First-principles data

Q: What does HSEsol give for trigonal ZrNb2MoS8 in P3m1?
A: The largest spin moment on one atom is 0.626 μB.

Task: estimate the HSE06 result for W substituting for Si in orthorhombic BeSiN2 in Pna21 (1 in 16) (remark: doubtful: two programs disagree under PBEsol).
Answer: largest spin moment on one atom 0.932 μB

Task: estimate the PBEsol result for the (110) face of thortveitite-type Co2P2O7 (5.0 Å film).
Answer: largest spin moment on one atom 2.494 μB

Task: estimate the sX-LDA result for a neutral Bi-on-Br antisite defect in a sheet of BiSeBr (36-atom cell) (remark: doubtful: differences from other cells or methods may come from unequal k-meshes, smearings or other settings).
Answer: largest spin moment on one atom 0.794 μB

Task: estimate the PBEsol result for triclinic TiVO4 in P-1.
Answer: largest spin moment on one atom 0.681 μB

Q: What does PBEsol+U give for 1:2 ordered perovskite Ba3CoTa2O9?
A: The largest spin moment on one atom is 2.686 μB.

Task: estimate the PBEsol result for monoclinic Na2CoF2Cl2 in C2/m.
Answer: largest spin moment on one atom 2.537 μB

Task: estimate the optB86b-vdW result for As substituting for Te in tetragonal Rb2KTeH in P4/mmm (1 in 8) (remark: doubtful: differences from other cells or methods may come from unequal k-meshes, smearings or other settings).
Answer: largest spin moment on one atom 0.321 μB

Task: estimate the GAM result for rhombohedral Cr2GaN in R3m (remark: doubtful: differences from other cells or methods may come from unequal k-meshes, smearings or other settings).
Answer: largest spin moment on one atom 1.954 μB
Experiment gives Cr2GaN (P63/mmc) an ordered moment of 1.56 μB (for Cr, 6 K, neutron powder diffraction).

Q: What does PBEsol give for tetragonal Cs2TlTiBr6 in I4/mmm?
A: The largest spin moment on one atom is 0.866 μB.

Q: What does HSE06 give for the (11-20) face of rhombohedral KRhF6 in R-3m (7.5 Å film)?
A: The largest spin moment on one atom is 1.370 μB.

Q: What does HSE06 give for the (101) face of tetragonal Cu2ZrF8 in I422 (14.1 Å film)?
A: The largest spin moment on one atom is 0.841 μB.